Calculated properties

1. polar orthorhombic (Pca21) Hf0.5Zr0.5O2 with Sr on 6.25% of the cation sites and compensating vacancies on 3.12% of the O sites, (111) film, in-plane biaxial strain 0%, a single quasi-random Hf15Zr15Sr2O62 configuration: LDA (remark: not checked against measurements) lattice constant a 5.215 Å, lattice constant b 5.003 Å, lattice constant c 5.064 Å
2. perovskite CaTiO3 with 1 Ta for Ti and 1 N for O in 8 formula units, lowest arrangement found, stress-free, space group P1, pseudocubic axes a ≤ b ≤ c: LDA (remark: not checked against measurements) lattice constant a 3.770 Å, lattice constant b 3.783 Å, lattice constant c 3.802 Å, volume per formula unit 54.21 Å³, mean bond angle at the anions that join octahedra 152.5 degrees, largest deviation of a cell angle from 90° 1.3 degrees
3. GaN with 16.7% cation-site Y doping in the layered-hexagonal (h-BN-type) phase, layers held planar, pinned to the wurtzite polymorph's (0001) surface mesh, biaxial in-plane strain of +2%, cation disorder from a single Ga40Y8N48 SQS: LDA (remark: not checked against measurements) lattice constant a 3.322 Å, lattice constant c 4.849 Å
4. polar orthorhombic (Pca21) HfO2 with Fe on 12.5% of the cation sites and compensating vacancies on 3.12% of the O sites, zero external stress, random alloy modelled by one Hf28Fe4O62 SQS: r²SCAN (remark: not checked against measurements) lattice constant a 5.244 Å, lattice constant b 5.016 Å, lattice constant c 5.060 Å
5. zinc blende AlN with Nd on 8.33% of the cation sites, stress-free, one quasi-random Al44Nd4N48 cell: GGA-PBEsol (remark: not checked against measurements) lattice constant a 4.462 Å
6. NbPdSi [Pnma], short axis b, intermediate axis a, long axis c: r²SCAN lattice constant a 6.462 Å, lattice constant b 3.753 Å, lattice constant c 7.452 Å; vs measured: a = 6.43, b = 3.767, c = 7.444 Å (Guinier powder X-ray diffraction, on the paper's own axes)
7. HfRhSn [P-62m]: r²SCAN lattice constant a 7.338 Å, lattice constant c 3.605 Å; vs measured: a = 7.318, c = 3.577 Å (Fe2P type)
8. anatase TiO2 with 1 Ta for Ti and 1 N for O in 16 formula units, lowest arrangement found, stress-free, space group Pm, the ideal anatase cell's axes a ≤ b: GGA-PBEsol (remark: not checked against measurements) lattice constant a 3.771 Å, lattice constant b 3.793 Å, lattice constant c 9.590 Å, volume per formula unit 34.29 Å³